Simulation summary

According to PBE, the (11-20) face of CoCu (R-3m) (4.9 Å thick) has a net magnetic moment μ of 0.87 μB/atom. At the PBE level, a substitutional cobalt impurity in iron (I4/mmm) (1 of 32 replaced) shows an electronic DOS in a window of about ±0.4 eV centered on the Fermi energy of 1.284 states/eV per atom, a spin polarisation near the Fermi level of 2.19 %, a cell spin magnetic moment of 1.545 μB and a maximum local spin moment of 1.760 μB. At the SevenNet-l3i5 (machine-learned potential) level, fcc platinum shows an average volume per atom of 15.7 Å3/atom. In the lab, Pt (Fm-3m) shows a volume of 15.08 Å³/atom (diffraction). According to r²SCAN+D4, a sheet of Bi2Te3 (R-3m) (2 layers) has a valence band maximum below the vacuum level of 5.09 eV. As measured, Bi2Te3 (R-3m) has an ionisation energy of 5.3 eV (photoemission threshold). According to PBE, a neutral missing titanium atom in titanium dioxide (Pnma) (24-atom host supercell) has a mean radial displacement of the defect's first coordination shell (positive outward) of 0.347 Å and a largest host-atom relaxation distance of 1.062 Å. At the r2SCAN level, a (110)-cut slab of indium (approximately 15 Å thick) shows an electron work function of 4.00 eV. At the EAM (force field) level, Al6Co (I4/mmm) shows an elastic modulus C44 of 37.07 GPa, a νH of 0.322, an isotropic aggregate VP of 6.128 km/s, a speed of sound (shear waves, polycrystal) of 3.139 km/s and a Debye temperature from elastic constants of 417.3 K. At the r²SCAN+D4 level, a freestanding sheet of antimony telluride (R-3m) (3-layer-thick film) shows a calculated lowest direct band-gap energy E_dir of 0.320 eV. According to PBE+D3(BJ), ordered SnS1.5Se0.5 (Pm) has an average volume per atom of 23.3 Å3/atom. According to SCAN, CrGe2SSe2 (Immm) has an electronic DOS in a window of about ±0.4 eV centered on the Fermi energy of 0.262 states/eV per atom, a spin polarisation near the Fermi level of 97.66 % and a maximum local spin moment of 3.819 μB. According to PBE, LiZn5 (P-62m) has a speed of sound (shear waves, polycrystal) of 2.315 km/s and a Debye temperature from elastic constants of 313.8 K. At the PBE level, the (11-20) surface of KYF4 (R-3m) (6.0 Å film) shows a valence band maximum below the vacuum level of 8.21 eV. According to PET-OMAD-S (machine-learned potential), HfSiC2 (P3m1) has an average volume per atom of 13.0 Å3/atom. At the SevenNet-0+D3(BJ) (machine-learned potential) level, Ca2O6PbSn (C2/m) shows an average volume per atom of 13.5 Å3/atom. According to r2SCAN, Ag2Au2BiK8Sb3 (Cm) has a calculated Eg of 1.32 eV. According to PBE, the (11-20) face of CoMoNiSi3 (R3m) (7.5 Å thick) has a calculated Eg of 0.00 eV. According to PBE, the (11-20) face of ordered In0.2Ga0.4Al0.4As (R3m) (4.1 Å thick) has an electron affinity χ of 3.64 eV. According to MACE-MPA-0 (machine-learned potential), ordered ZnS0.625Se0.375 (P3m1) has a ΔEf of -0.77 eV per atom. At the LDA level, GeMgN4Si2 (I-4) shows an average volume per atom of 11.2 Å3/atom. According to r2SCAN, Si2GeC (P-4m2) has an electronic DOS in a window of about ±0.4 eV centered on the Fermi energy of 0.160 states/eV per atom. According to PBEsol+D3, Si substituting for Ge in a sheet of Sb2Ge3O9 (1 in 6) has an electron affinity χ of 2.00 eV. According to LDA, a freestanding sheet of NbSTe (R3m) (2-layer-thick film) has an electronic DOS in a window of about ±0.2 eV centered on the Fermi energy of 1.049 states/eV per atom. According to r2SCAN, the (100) surface of Bi2NbVO8 (I-4m2) (3.7 Å film) has a valence band maximum below the vacuum level of 7.58 eV. According to PBE, silicon-site aluminum in disilicon dinitride oxide (Cmc2_1) (1 of 12 replaced) (remark: doubtful: the moment doesn't fit the electron count, so bands are partly filled on this k-mesh) has a cell spin magnetic moment of 0.813 μB and a maximum local spin moment of 0.100 μB.